{"compound": "Cu2In2Sn", "space_group": "No. 164", "system": "using the Rh2In2Sn cell parameters", "method": "DFT (LDA)", "average DOS within approximately ±0.2 eV of the Fermi level [states/eV per atom]": 0.338}
{"compound": "Sn2CdS2Se", "space_group": "No. 156", "method": "DFT-r2SCAN", "remark": "doubtful: the gap is so narrow that the bands may be inverted", "orientationally averaged effective hole mass (harmonic average) [m_0]": 0.302}
{"compound": "CsK2I3", "space_group": "No. 164", "method": "DFT-PBEsol", "θ_D from the mean sound velocity [K]": 115.3}
{"compound": "chalcopyrite ZnSiP2", "space_group": "I-42d", "system": "-2% uniaxial strain along [110]", "method": "DFT-PBEsol", "E(ε) − E(0) [meV atom⁻¹]": 3.424, "σ (uniaxial, tension positive) [GPa]": -2.957}
{"compound": "bismuth sulfobromide", "space_group": "No. 186", "method": "DFT (LDA)", "atomic volume [Å³ per atom]": 27.9, "observed": "BiSBr (Pnma): volume 26.00 Å³/atom (diffraction)"}
{"compound": "wurtzite ZnO", "space_group": "P63mc", "method": "DFT-r2SCAN", "atomic volume [Å³ per atom]": 11.8, "observed": "volume 11.90 Å³/atom (293 K, diffraction)"}
{"compound": "sodium azide", "space_group": "No. 140", "method": "PET-MAD-S 1.6 (machine-learned potential)", "atomic volume [Å³ per atom]": 12.5}
{"compound": "Mg2Hg2ZnS5", "space_group": "No. 160", "system": "-2.25% biaxial strain in (11-20), no Poisson relaxation", "method": "MACE-MPA-0 (machine-learned potential)", "lowest optical phonon frequency at Γ (imaginary shown as negative) [cm-1]": 18.93}